Simulation summary

Q: What does PBE0 give for LuVSe4 (I41/amd)?
A: The calculated bandgap energy is 1.67 eV.

Q: What does LDA give for cubic boron arsenide (F-43m) (+3% biaxial strain in the (001) plane)?
A: The calculated direct gap Eg,dir is 2.871 eV.
Measurements on unstrained BAs (zinc blende, F-43m) find a smallest direct gap of 4.12 eV (300 K, spectroscopic ellipsometry).

Q: What does LDA give for rock-salt magnesium sulfide (Fm-3m) (remark: without LO-TO splitting)?
A: The highest phonon wavenumber at q = 0 (without LO–TO splitting) is 254 cm-1.
Measurements on it find a highest zone-centre phonon of 240 cm⁻¹ (infrared spectroscopy).

Task: estimate the PBEsol result for SrIr2 (Fd-3m) (+3% biaxial strain in the (001) plane, other dimensions held).
Answer: c-axis resistivity scaling figure of merit (ρ0λ) 11.51 10⁻¹⁶ Ω m², strain energy per atom 35.12 meV/atom and average in-plane stress (σxx + σyy)/2 (tensile > 0) 9.341 GPa

Q: What does WC give for half-Heusler VFeSb?
A: The calculated bandgap energy is 0.33 eV.

Task: estimate the PBEsol result for Cu3Pt (Fm-3m).
Answer: calculated bandgap energy 0.00 eV
Experimentally, Cu3Pt (disordered fcc (A1), Fm-3m) has a band gap of 0 eV (metallic, no gap).

Q: What does r2SCAN give for ScAuGa (P63mc)?
A: The near-Fermi-level density of states (DOS, window half-width ≈ 0.2 eV) is 0.498 states/eV per atom.

Q: What does RPBE give for AuCd (P63/mmc)?
A: The near-Fermi-level density of states (DOS, window half-width ≈ 0.2 eV) is 0.249 states/eV per atom and the ⟨vF⟩ is 11.61 10⁵ m/s.

Q: What does PBEsol give for C15 ZrMo2 (Fd-3m) (-2.4% biaxial strain in the (001) plane)?
A: The average volume per atom is 17.5 Å³/atom.
Measurements on unstrained ZrMo2 (Fd-3m) find a volume of 18.36 Å³/atom (diffraction).

Q: What does r2SCAN give for Hf2TiC2N (P3m1)?
A: The average volume per atom is 11.5 Å³/atom.

Task: estimate the PBEsol result for TaTiC2 (P4/mmm).
Answer: bulk modulus 308 GPa

Task: estimate the r2SCAN result for MoRuN (P4/nmm).
Answer: average volume per atom 11.4 Å³/atom